At the HSE06 level, wurtzite aluminum arsenide (P63mc, no. 186) shows a calculated band gap of 2.40 eV. Experiment gives AlAs (phase not stated) a band gap of 2.24 eV (4 K).
According to HSE06@PBE, PbSSnTe (R3m, no. 160) has a calculated band gap of 0.19 eV.
According to r²SCAN, V3S4 (C2/m) has a calculated band gap of 0.00 eV.
According to PBEsol, SnTi6Zn (P-6m2, no. 187) has a calculated band gap of 0.00 eV.
According to PBEsol+SOC, LiP2YZn (Pmmm, no. 47) has a calculated band gap of 0.00 eV.
According to LDA, ordered Ta0.75Nb0.25C (Pm-3m, no. 221) has a calculated band gap of 0.00 eV.
At the PBE+U level, TiSiO4 (titanium orthosilicate) (F-43m, no. 216) shows a calculated band gap of 4.06 eV.
According to PBEsol, ordered Sc0.25In0.25Al0.5N (I-4, no. 82) (under uniaxial strain of +1.2% in the [001] direction) has a calculated band gap of 2.50 eV.
According to HSE06, ScGaAl2N4 (Pm) (+0.8% biaxial strain in the (001) plane) has a calculated band gap of 4.29 eV.
According to HSE06@PBE, AlIn2N4Y (I-42m, no. 121) has a calculated band gap of 2.09 eV.
At the LAK level, Mg3Zn3SSe5 (P3m1) shows a calculated band gap of 2.77 eV.
According to r²SCAN, SbSe2Te2Ti (Pm, no. 6) has a calculated band gap of 0.00 eV.
At the PBEsol level, ordered Sc0.5Al0.5N (P3m1, no. 156) (pressure: 10 GPa) shows a calculated band gap of 1.60 eV.
According to HSEsol, Bi2FeO6Sc (R3, no. 146) ([0001] axis strained by +1.5%, remaining dimensions unchanged) (remark: not the ground state) has a calculated band gap of 3.43 eV.
At the PBE0 level, HfO8Si3 (P-4, no. 81) shows a calculated band gap of 7.33 eV.
At the B3PW91 level, zinc-blende lead telluride shows a calculated band gap of 0.80 eV. When PbTe (Fm-3m) is measured, the band gap is 0.32 eV (direct).
At the GLLB-SC level, Mg2GeSiN4 (Pc) shows a calculated band gap of 5.79 eV.
At the GW (G0W0 from PBEsol) level, KLiS2 (P63/mmc) shows a calculated band gap of 3.17 eV.
At the GLLB-SC level, ordered Sn0.5Ge0.5O2 (Cmmm, no. 65) (under uniaxial strain of +3% in the [001] direction) shows a calculated band gap of 2.20 eV.
According to PBEsol, GeMo2Si5V (I4mm, no. 107) has a calculated band gap of 0.00 eV.
At the B3LYP level, O2PbSeZr (P4/mmm, no. 123) shows a calculated band gap of 2.08 eV.
According to LDA, PtSe4W (P2/m, no. 10) (pressure: 2 GPa) has a calculated band gap of 0.00 eV.
According to HSE06@PBE, WMoS3Se (P3m1) (+3% uniaxial strain along [1-100]) has a calculated band gap of 1.02 eV.
At the HSE06@PBE level, orthorhombic MgSiN2 (Pna21) (-1% uniaxial strain along [100]) shows a calculated band gap of 5.41 eV. When unstrained MgSiN2 (wurtzite-type superstructure, orthorhombic, Pna21) is measured, the band gap is 5.6 eV (powder, X-ray absorption and emission spectroscopy).